[r2SCAN+U, Reuss's bound at 300 K] Cu2FeO4 (#74): KR (300 K, r2SCAN+U) = 150.4 GPa
[AMSET without the carriers' screening of phonons (r2SCAN's bands fitted to HSE06's, with spin-orbit coupling)] Al4SiC4 (#62), temperature: 900, bands: hse06, carriers: holes, doping: 19: p-type carrier mobility at 900 K computed with AMSET = 3 cm²/Vs, AMSET hole mobility along the second-best axis at 900 K = 2 cm²/Vs, Fröhlich scattering fraction for holes in the impurity-free crystal at 900 K = 90 %, hole POP scattering rate at 900 K (undoped crystal) = 282.3 per ps, hole mobility at p = 10¹⁹ cm⁻³ and 900 K (AMSET) = 3 cm²/Vs, AMSET-predicted p-type electrical conductivity at a carrier density of 10¹⁹ cm⁻³ and T = 900 K = 5 S/cm
[r²SCAN] Cu3NbTe3S (R3m): bulk modulus B0 = 37 GPa
[r²SCAN] MgAs2O6 (#162): net magnetic moment μ = 0.00 μ_B/atom
[r²SCAN] trirutile-type Bi2MgO6: κph,a (300 K, r2SCAN BTE) = 13.26 W/m-K, component of the lattice thermal conductivity tensor along b at 300 K (DFT-r2SCAN, BTE) = 13.26 W/m-K, κL along c at 300 K (r2SCAN-BTE) = 13.79 W/m-K, phonon MFP at 50% of cumulative κL at 300 K from the Boltzmann transport equation with r2SCAN = 73.9 nm, average lattice thermal conductivity κL at 300 K without isotope scattering (Boltzmann transport equation, r2SCAN) = 13.48 W/m-K, four-phonon scattering fraction for heat-carrying modes at 300 K from the Boltzmann transport equation with r2SCAN = 4.9 %
[Boltzmann equation in r2SCAN+U, with Ni's mass set to 117.4] NiSO4 (#63), temperature: 300, mass of: Ni, mass: 117.4 (remark: without scattering by spins): b-axis κL at 300 K (r2SCAN+U, phonon BTE, one element's mass altered) = 7.85 W/m-K, κph ∥ c (300 K, phonon BTE, r2SCAN+U, mass of one atomic species changed) = 7.34 W/m-K
[GGA-PBEsol] LaMg2Bi2 (#164): average volume per atom = 30.1 Å³/atom
[a device simulation on DFT inputs] Ag2ZnGeTe4 (#82), wavelength: 1150, thickness: 1500, diameter: 30, bias: 3, gap: HSE06, bands: hse06, hole mobility: 120 (remark: with an input set by hand): hole drift mobility in the photodiode = 120.0 cm²/Vs
[r²SCAN] Rb4RuO5 (#5): net magnetic moment μ = 0.00 μ_B/atom
[HSE] Sr2GaN (#62): calculated electronic band gap = 0.00 eV
[r2SCAN+rVV10] CdBeS2 (#122): formation energy from the elements = -0.99 eV per atom
[PBEsol+DMFT at 600 K with no U on the anions] Ba2Mn2O5 (#63), double counting: following, bands: pbesol, kelvin: 600, wavelength: 633 (remark: as a metal, which may be false): calculated paramagnetic bandgap Eg in the dynamical mean-field theory optics calculation = 0.0 eV, R(633 nm) from DMFT = 18 %, DMFT-calculated linear absorption coefficient for 633 nm light = 11.3 per μm, DMFT optical conductivity integrated up to 0.5 eV, normalized to the band-structure value = 7 %, fraction of incident solar energy absorbed by the flat metal surface in DMFT = 80 %, DMFT luminous transmittance of a 10 nm thick metallic film = 74 %
[HSE] InSCl (#14): calculated electronic band gap = 3.44 eV
[r2SCAN+U] Ba3Fe2Ge4O14 (#5): formation energy from the elements = -2.31 eV per atom
[Meep, on r2SCAN+U] YBiCr2O8 (#22), gap: own, wavelength: 365, period: 100, width: 30, height: 150: ER of the wire-grid polarizer (WGP) at 365 nm = 5.3 dB, wire-grid transmission for the passed polarisation at 365 nm = 85 %
[vdW-DF-cx] trigonal BaSi2 (#164): calculated electronic band gap = 0.00 eV; vs experiment: BaSi2 (Pnma): band gap = 1.24 eV (diffuse reflectance)
[r2SCAN+U] BaSr2Y2Cu2PtO10 (#8): r2SCAN+U BTE phonon MFP at 50% thermal conductivity accumulation at 300 K = 12.7 nm, r2SCAN+U BTE 4ph share of heat-carrying phonon scattering at T = 300 K = 13.3 %, r2SCAN+U lattice thermal conductivity at 300 K for a grain size of 50 nm, normalized to the bulk value = 74.9 %
[anisotropic Eliashberg theory in r2SCAN] RuZn5 (#71): Tc (anisotropic Eliashberg, r2SCAN) = 0.0 K
[r2SCAN+U] Ba2MnTiO6 (#225): average volume per atom = 12.3 Å³/atom
[GGA-PBEsol] ScHfTi2Sb2 (#107): bulk modulus B0 = 115 GPa
[HSE] K2Ga3 (#139): calculated electronic band gap = 0.72 eV
[r²SCAN] LaSc3Te6 (#11): lattice thermal conductivity along the most conductive direction at 300 K (BTE, r2SCAN) = 2.27 W/m-K
[r2SCAN+rVV10] coesite (SiO2) (C2/c), (111) surface: surface energy σ = 2.12 J m⁻²; vs experiment: SiO2 (phase not stated): mean surface energy = 0.287 J/m² (surface free energy in vacuo)
[r²SCAN] KNa2PS4 (#114): calculated electronic band gap = 2.85 eV